Calculated properties

crystal & space group & system & theory & remark & result & measured \\
\hline
NbFeNi2 & I4/mmm & (100) surface, 9.0 Å film & optB86b-vdW & - & net moment 0.37 μB/atom & - \\
Al3RuNb8C4 & Imm2 & Ta atom occupying a Nb lattice site (site 3 of 4), 6.25% Ta & rev-vdW-DF2 & - & density of states within about 0.4 eV of the Fermi level 0.422 states/eV per atom & - \\
Ta2NbV3N6 & P-6 & - & PBEsol & - & density of states within about 0.4 eV of the Fermi level 0.273 states/eV per atom & - \\
ZrTa2Si2 & P4/mbm & (101) surface, 9.3 Å film & r2SCAN & - & theoretical band gap 0.00 eV & - \\
MoSnS3Se & C2/m & freestanding sheet, 2 layers & r2SCAN & - & density of states within about 0.2 eV of the Fermi level 0.329 states/eV per atom & - \\
TiTaNbHfC4 & P-1 & - & LDA & doubtful: it includes the strain energy of another functional's geometry & energy of formation -0.88 eV/atom & - \\
triiron silicide & Fm-3m & Ir atom occupying a Si lattice site, 1 in 8 & r2SCAN & - & density of states within about 0.4 eV of the Fermi level 0.733 states/eV per atom; spin polarisation near the Fermi level -43.27 %; net spin moment of the cell 55.82 μB; largest spin moment on one atom 2.696 μB & - \\
CoPtGe & - & (010)-oriented slab, about 9 Å thick (on the ordered crystal's own axes), with Ni for the outermost Co & HISS & - & net moment 0.35 μB/atom & - \\
U2SbN2 & I4/mmm & - & r2SCAN & - & net moment 0.60 μB/atom & - \\
Fr3Ag3Sb2 & R-3m & - & PET-MAD-S 1.6 (machine-learned potential) & - & elastic constant C44 3.89 GPa; Poisson's ratio (Hill average) 0.365; longitudinal speed of sound in a polycrystal 1.824 km/s; transverse speed of sound in a polycrystal 0.842 km/s; elastic Debye temperature 83.07 K & - \\
(11-20) AlCaSiH surface & P3m1 & 10.3 Å film & r2SCAN & - & ionization energy 4.40 eV & - \\
Al2In2PSb3 & P-4m2 & neutral Sb-on-P antisite, 32-atom cell & PBEsol+D3 & - & theoretical widest gap near the Fermi level 0.513 eV; theoretical gap between filled and empty levels 0.513 eV & - \\
Ca3SO5 & Imm2 & - & HSE06 & - & bulk modulus 74 GPa & - \\
(110) PdPtMo surface & Imm2 & 11.2 Å film & r2SCAN+SOC & - & density of states within about 0.2 eV of the Fermi level 0.829 states/eV per atom & - \\
Al2SiO5 & Cmcm & - & BEEF-vdW & - & hole mass (harmonic mean over directions) 2.205 m_e & - \\
ScRhAu2 & P4/mmm & neutral Rh vacancy, 32-atom cell & r2SCAN-L & - & density of states within about 0.4 eV of the Fermi level 0.362 states/eV per atom & - \\
HgGeTe & P3m1 & neutral Ge vacancy defect, 27-atom cell & r2SCAN+SOC & - & density of states within about 0.4 eV of the Fermi level 0.263 states/eV per atom & - \\
(100) HgCd2S2Te surface & Imm2 & 12.9 Å film & HSE06 & - & surface energy 0.24 J/m2 & - \\
Ba4IrRh3Sb4F4 & I-42m & - & PBEsol & - & volume 22.0 Å³/atom & - \\
(101) Ir3Si surface & I4/mcm & 4.4 Å film & r2SCAN & - & density of states within about 0.2 eV of the Fermi level 1.023 states/eV per atom & - \\
Sc5Si2Sb & Fmmm & neutral Si-on-Sb antisite, 32-atom cell, from the pure elements & PET-MAD-S 1.6 (machine-learned potential) & - & defect formation energy 1.02 eV & - \\
PdNi2Au3Sn6 & P-3m1 & (10-10) surface, 3.6 Å film & HSEsol & - & theoretical band gap 0.00 eV & - \\
In5Cu10B5As2S18 & P1 & close pair & HSE06 & doubtful: it includes the strain energy of another functional's geometry & interaction energy of the pair (negative for attraction) 0.137 eV & - \\
Au4Y2MgCa & R-3m & Zr atom occupying a Ca lattice site, 1 in 4 & PBEsol & - & density of states within about 0.4 eV of the Fermi level 0.560 states/eV per atom & - \\
Ta2Hf2Se7Te & Pm & neutral Se vacancy defect (site 3 of 7), 24-atom cell & HSE06+D3(BJ) & - & density of states within about 0.4 eV of the Fermi level 0.169 states/eV per atom & - \\
Co2B & I4/mcm & - & LDA & - & density of states within about 0.4 eV of the Fermi level 1.019 states/eV per atom; spin polarisation near the Fermi level -54.77 %; largest spin moment on one atom 1.111 μB & ordered moment 0.8 μB (tetragonal CuAl2-type, for Co) \\
AlRh9V2 & P4/mmm & In atom occupying an Al lattice site, 1 in 4 & r2SCAN+SOC & - & density of states within about 0.4 eV of the Fermi level 0.767 states/eV per atom & - \\
(010) BaTeI surface & Immm & 9.7 Å film & EV93 & - & ionization energy 4.42 eV & - \\
ordered Sn0.1Si0.9 & Cm & Al atom occupying a Si lattice site (site 4 of 5), 1 in 45 & PET-OMAD-S (machine-learned potential) & - & substitution energy 0.40 eV & - \\
IrTiHf2O8 & Cmm2 & - & HISS & - & net moment 0.08 μB/atom & - \\
Zn2HgMgSe4 & Cm & - & SevenNet-l3i5 (machine-learned potential) & - & volume 26.3 Å³/atom & - \\
Hg2AgBS4 & Pmn21 & - & r2SCAN & - & lattice constant a 7.797 Å; lattice constant b 6.619 Å; lattice constant c 6.456 Å & - \\